Computed values

Formula, Symmetry, System, Functional, Remark, Atomic volume [Å³ per atom], experimental value
HfN3TaV, "P3m1, trigonal", -, DFT-PBEsol, -, 10, -
PSnTe2Y4, "Imma, orthorhombic", -, BEEF-vdW, -, 28, -
Au2Mo3V, "P1, triclinic", -, DFT-PBEsol, -, 15, -
CoNi2, "C2/m, monoclinic", -, DFT-PBEsol, -, 10, -
CTe2, "Cmce, orthorhombic", P = 4 GPa, DFT (LDA), -, 21, -
fcc Ti, -, -, MACE-MPA-0 (machine-learned potential), -, 17, Ti (P63/mmc): volume = 17.64 Å³/atom (diffraction)
NaLaTl2I6, R3, -, vdW-DF-C09, doubtful: it relaxed to a cell whose proportions differ from the given one's by over 8%, 41, -
IrMoO5, "Amm2, orthorhombic", -, DFT-PBEsol, -, 13, -